Q: What does DFT (PBEsol) give for Ru substituting for Co (next to 10 Co and 2 Cu) in Co6Cu [C2/m] (1 in 30)?
A: The lattice constant a is 8.194 Å, the lattice constant b is 2.469 Å, the lattice constant c is 7.402 Å, the mean distance from the doped site to its 12 nearest neighbours is 2.501 Å and the change in volume per atom is 1.008 %.

Experiment gives GaP (F-43m) a density of 4.1297 g/cm³ (single crystal, 300 K).
Task: estimate the r2SCAN meta-GGA result for rock-salt gallium(III) phosphide [Fm-3m].
Answer: lattice constant a 5.116 Å, density 4.994 g/cm³, mean distance to the nearest neighbour 2.558 Å and shortest distance between two atoms 2.558 Å

Task: estimate the r2SCAN meta-GGA result for AgGeSc [P-6m2].
Answer: lattice constant a 4.341 Å and lattice constant c 6.890 Å

Task: estimate the HSE06+D3 result for AlAuBr₃Cl [P1].
Answer: lattice constant a 5.737 Å, lattice constant b 6.368 Å, lattice constant c 6.983 Å, density 4.079 g/cm³, mean distance to the nearest neighbour 2.279 Å and mean spacing of the layers 5.088 Å

Q: What does r2SCAN meta-GGA give for substitutional La on the Ba site (La_Ba) in Al₃BaMn [Pm-3m] (substitution level 1/8)?
A: The lattice constant a is 4.737 Å, the mean distance from the doped site to its 12 nearest neighbours is 3.313 Å and the change in volume per atom is -1.270 %.

In the lab, NiC2N2S2 (C2/m) shows a = 10.476, b = 3.628, c = 6.165 Å (single crystal, single-crystal X-ray diffraction, on the paper's own axes).
Task: estimate the r²SCAN+rVV10 result for NiC2N2S2 [C2/m].
Answer: lattice constant a 10.39 Å, lattice constant b 3.603 Å, lattice constant c 6.044 Å, density 2.666 g/cm³, mean distance to the nearest neighbour 1.414 Å and β of the conventional cell 105.7 °

Task: estimate the r2SCAN meta-GGA result for substitutional Sr on the La site (Sr_La) in In₂LaSn [P4/mmm] (substitution level 1/8).
Answer: lattice constant a 4.720 Å, lattice constant c 4.922 Å, mean distance from the doped site to its 12 nearest neighbours 3.390 Å and change in volume per atom 0.366 %

Task: estimate the r2SCAN meta-GGA result for substitutional Ge on the P site (Ge_P) (site 4 of 6) in AlB₂P₃ [P3m1] (substitution level 1/18).
Answer: lattice constant a 3.371 Å, lattice constant c 17.52 Å, mean distance from the doped site to its nearest neighbour 2.032 Å and change in volume per atom -0.063 %

Q: What does DFT (PBEsol) give for substitutional Au on the Rh site (Au_Rh) (site 1 of 3) in CuRh₄Sb₃Sr₂ [C222] (substitution level 1/12)?
A: The lattice constant a is 6.188 Å, the lattice constant b is 6.143 Å, the lattice constant c is 10.85 Å, the mean distance from the doped site to its 4 nearest neighbours is 2.726 Å and the change in volume per atom is 1.136 %.

Q: What does r2SCAN meta-GGA give for substitutional Ti on the In site (Ti_In) in Cu₂InS₄Tl [I-4] (substitution level 1/4)?
A: The lattice constant a is 5.574 Å, the lattice constant c is 11.13 Å, the mean distance from the doped site to its 4 nearest neighbours is 2.323 Å and the change in volume per atom is -0.593 %.

Q: What does DFT (PBEsol) give for GeSi₂Sn [I2₁2₁2₁]?
A: The lattice constant a is 5.746 Å, the lattice constant b is 5.746 Å and the lattice constant c is 11.59 Å.

Task: estimate the r2SCAN meta-GGA result for S substituting for O (2-fold site) in CdPtRh2O6 [Cmmm] (1 in 24).
Answer: lattice constant a 7.277 Å, lattice constant b 10.32 Å, lattice constant c 3.112 Å, mean distance from the doped site to its 2 nearest neighbours 2.175 Å and change in volume per atom 2.288 %

Q: What does r2SCAN meta-GGA give for substitutional Pb on the Ga site (Pb_Ga) in GaIn₂N₃ [Cc] (substitution level 1/6)?
A: The lattice constant a is 10.37 Å, the lattice constant b is 5.990 Å, the lattice constant c is 6.562 Å, the mean distance from the doped site to its 4 nearest neighbours is 2.210 Å and the change in volume per atom is 3.159 %.

Task: estimate the r2SCAN meta-GGA result for substitutional Lu on the Mg site (Lu_Mg) (site 2 of 2) in BiMgO₃ [R3] (substitution level 1/8).
Answer: lattice constant a 5.590 Å, lattice constant c 14.39 Å, mean distance from the doped site to its 6 nearest neighbours 2.193 Å and change in volume per atom 3.012 %

Q: What does r2SCAN meta-GGA give for MnRh₂Ti₃ [P4/mmm]?
A: The lattice constant a is 3.047 Å and the lattice constant c is 9.114 Å.

Task: estimate the r2SCAN meta-GGA result for BaRuCoO5 [C2/c] (remark: doubtful).
Answer: lattice constant a 6.769 Å, lattice constant b 9.433 Å and lattice constant c 7.363 Å

Q: What does r2SCAN meta-GGA give for GaHfPt₆ [P4/mmm]?
A: The lattice constant a is 3.971 Å, the lattice constant c is 7.876 Å, the density is 18.97 g/cm³, the mean distance to the nearest neighbour is 2.788 Å and the mean distance from Ga to its 12 nearest neighbours is 2.790 Å.

Task: estimate the r²SCAN+rVV10 result for substitutional Pd on the Bi site (Pd_Bi) (site 2 of 2) in Bi₂O₄Sr [C2/m] (25% Pd substitution).
Answer: lattice constant a 18.58 Å, lattice constant b 4.189 Å, lattice constant c 5.805 Å, mean distance from the doped site to its 4 nearest neighbours 2.015 Å and change in volume per atom -9.375 %

Task: estimate the r2SCAN meta-GGA result for substitutional P on the Se site (P_Se) in CdMg₃Se₄ [P-43m] (substitution level 1/16).
Answer: lattice constant a 5.986 Å, mean distance from the doped site to its 4 nearest neighbours 2.515 Å and change in volume per atom -0.295 %

Q: What does r2SCAN meta-GGA give for substitutional Ru on the Si site (Ru_Si) in chalcopyrite zinc silicon phosphide (substitution level 1/10)?
A: The lattice constant a is 5.372 Å, the lattice constant c is 10.49 Å, the mean distance from the doped site to its 4 nearest neighbours is 2.253 Å and the change in volume per atom is 0.062 %.

Task: estimate the r2SCAN meta-GGA result for substitutional Cd on the In site (Cd_In) (6-fold site) in In₅Sr [F-43m] (substitution level 1/20).
Answer: lattice constant a 8.816 Å and change in volume per atom -0.210 %

Q: What does r2SCAN meta-GGA give for Cl substituting for Br in matlockite-type BaFBr [P4/nmm] (1 in 8)?
A: The lattice constant a is 4.507 Å, the lattice constant c is 7.436 Å, the mean distance from the doped site to its 9 nearest neighbours is 3.379 Å and the change in volume per atom is -0.953 %.

Q: What does r2SCAN meta-GGA give for MgPbSSe [P-6m2]?
A: The lattice constant a is 3.951 Å and the lattice constant c is 13.94 Å.

Experiment gives B6Co12La (R-3m) a = 9.534, c = 7.512 Å (SrNi12B6 type, 298 K).
Q: What does DFT (PBEsol) give for B₆Co₁₂La [R-3m]?
A: The lattice constant a is 9.342 Å and the lattice constant c is 7.352 Å.

Task: estimate the r2SCAN meta-GGA result for GaAl3B2As6 [P3m1].
Answer: lattice constant a 3.813 Å and lattice constant c 18.86 Å

Task: estimate the r2SCAN meta-GGA result for AgIn₄Zr₅ [P4/mmm].
Answer: lattice constant a 3.138 Å and lattice constant c 21.80 Å

Q: What does r2SCAN meta-GGA give for substitutional Cu on the In site (Cu_In) in L12 InPt₃ [Pm-3m] (substitution level 1/8)?
A: The lattice constant a is 3.997 Å, the mean distance from the doped site to its 12 nearest neighbours is 2.780 Å and the change in volume per atom is -1.286 %.

Task: estimate the DFT (PBEsol) result for substitutional Mn on the Fe site (Mn_Fe) in Co₂FeNi₄Pt [Pmmm] (substitution level 1/4).
Answer: lattice constant a 3.536 Å, lattice constant b 3.595 Å, lattice constant c 7.041 Å, mean distance from the doped site to its 12 nearest neighbours 2.493 Å and change in volume per atom 0.215 %

Task: estimate the r2SCAN meta-GGA result for Bi₂InO₆Sc [R3].
Answer: lattice constant a 5.805 Å and lattice constant c 14.53 Å

Q: What does r²SCAN+rVV10 give for Hf₂Pt₂Se₃Te₅ [P1]?
A: The lattice constant a is 3.886 Å, the lattice constant b is 6.727 Å and the lattice constant c is 12.74 Å.

Task: estimate the r²SCAN+D3(BJ) result for Pt₂Se₃Te₃Ti [P3m1].
Answer: lattice constant a 3.853 Å and lattice constant c 16.53 Å

Task: estimate the HSE06 hybrid DFT result for CuAsO4 [I-4].
Answer: lattice constant a 5.624 Å and lattice constant c 4.920 Å